| crystal | space group | case | method | remark | result | experiment |
|---|---|---|---|---|---|---|
| monoclinic potassium chromite (KCrO₂) | C2/m | - | DFT (PBEsol) | doubtful | harmonic mean of the directional hole effective masses 2.959 m_0 | - |
| B4As3Sb | Cm | -1% biaxial strain in the (001) plane | DFT (PBEsol) | - | calculated Eg (direct) 1.205 eV | - |
| monoclinic SnTi₂Pb₃O₉ | Pm | (001) biaxial strain, ε = +2% | DFT (PBEsol) | - | harmonic mean of the directional hole effective masses 0.613 m_0; total energy per atom referenced to zero strain 6.524 meV/atom; ⟨σ∥⟩ (tension positive) 4.169 GPa | - |
| hexagonal indium monophosphide (InP) | P6₃mc | under 10 GPa | MACE-MPA-0 (machine-learned potential) | - | V/N 23.6 Å³/atom | InP (F-43m) at ambient pressure: volume 25.27 Å³/atom (diffraction) |
| Ge2Y2Te5 | P-3m1 | - | rev-vdW-DF2 | - | formation energy from the elements -0.79 eV per atom | - |
| monoclinic AuAgK₄P₂ | Cm | - | r²SCANh | doubtful: it includes the strain energy of another functional's geometry | energy per atom referenced to the C2/m-ordered phase with 100% unlike pairs -2.769 meV/atom | - |
| trigonal VTaC₂ | P3m1 | in the unit cell of TaSiC₂ | DFT (PBE) | - | electronic DOS in a window of about ±0.2 eV centered on the Fermi energy 0.826 states/eV per atom; avg. Fermi velocity vF 3.044 10⁵ m/s | - |
| rhombohedral Au₃K₃Sb₂ | R3̄m | uniaxial strain ∥ [0001]: -1.5% | DFT (PBE) | without LO-TO splitting | highest-frequency Γ mode without LO–TO splitting 182 1/cm | - |
| FeB-type manganese monoboride | Pnma | spin-paired calculation | DFT (PBE) | - | calculated bandgap 0.00 eV | MnB (Pnma): band gap 0 eV (a metal, no gap) |
| Ga2AlAs2Sb | I-4m2 | -0.5% biaxial strain in the (001) plane | PET-MAD-S 1.6 (machine-learned potential) | - | total energy per atom referenced to zero strain 0.388 meV/atom; ⟨σ∥⟩ (tension positive) -0.505 GPa | - |
| ScGaO3 | C2/m | - | MACE-MPA-0 (machine-learned potential) | - | lowest zone-center optical phonon frequency (negative if imaginary) 95.40 1/cm | - |
| rock-salt tantalum(IV) carbide | - | - | DFT (PBEsol) | - | c44 183.8 GPa; Hill-averaged Poisson ratio 0.228; polycrystalline P-wave velocity 6.693 km/s; transverse acoustic velocity vT in polycrystalline form 3.974 km/s; Debye temperature ΘD from the average sound velocity 589.8 K | C44 153 GPa (B1, single crystal, ultrasonics), Poisson's ratio 0.25, Debye temperature 572 K (NaCl type, from elastic constants) |
| vanadium(IV) sulfide (VS₂) | - | nanosheet | DFT (PBE) | doubtful | electronic DOS in a window of about ±0.2 eV centered on the Fermi energy 0.591 states/eV per atom | - |
| zinc-blende SiGe | - | +1.12% [110]/[001] shear strain | Tersoff (force field) | - | lowest zone-center optical phonon frequency (negative if imaginary) 443.5 1/cm | - |
| trigonal Ge₂V₂Te₅ | P3̄m1 | - | rVV10 | - | net magnetization 0.46 Bohr magnetons per atom | - |
| GaAlPSb | I212121 | - | rSCAN | doubtful: it includes the strain energy of another functional's geometry | formation energy from the elements -0.38 eV per atom | - |